Computed values

Q: What does PET-MAD-S 1.6 (machine-learned potential) give for Ga2S2Se (Imm2, No. 44)?
A: The formation energy from the elements is -0.78 eV atom⁻¹.

Task: estimate the LDA result for Zr3HfPb4S12 (Pm, No. 6).
Answer: formation energy from the elements -1.27 eV atom⁻¹

Task: estimate the GGA-PBEsol result for NbTiGe2Si2 (F222, No. 22).
Answer: formation energy from the elements -0.56 eV atom⁻¹

In experiments on SiS2 (Ibam), the formation enthalpy is -250 kJ/mol (298 K, thermochemical tables).
Q: What does LDA give for orthorhombic SiS2 (Ibam, No. 72) (remark: doubtful: it includes the strain energy of another functional's geometry)?
A: The formation energy from the elements is -0.72 eV atom⁻¹.